DFT results

| Crystal | Symmetry | Case | expt. | Functional | Calculated maximum gap around the Fermi energy [eV] | Calculated energy gap between occupied and unoccupied states [eV] |
|---|---|---|---|---|---|---|
| In3AlP4 | R3m | Zn substituting for Al, 1 in 4 | In3AlP4 (alloy, P63mc): band gap 2.05 eV (nanostructure, 300 K, cathodoluminescence) | r²SCAN | 1.560 | 0.000 |
| In2CuAgTe4 | I-4 | Ti substitutional on In (Ti_{In}) (site 1 of 2), 1 out of 8 | - | GGA-PBEsol | 0.271 | 0.000 |
| ZnMgGe2O6 | R3 | Si substitutional on Ge (Si_{Ge}) (site 2 of 2), 1 out of 8 | - | DFT-LDA | 3.114 | 3.114 |
| ZnCd6S7 | P1 | neutral S self-interstitial (S_{i}), periodic cell with 28 atoms | - | PBE+D3(BJ) | 0.813 | 0.813 |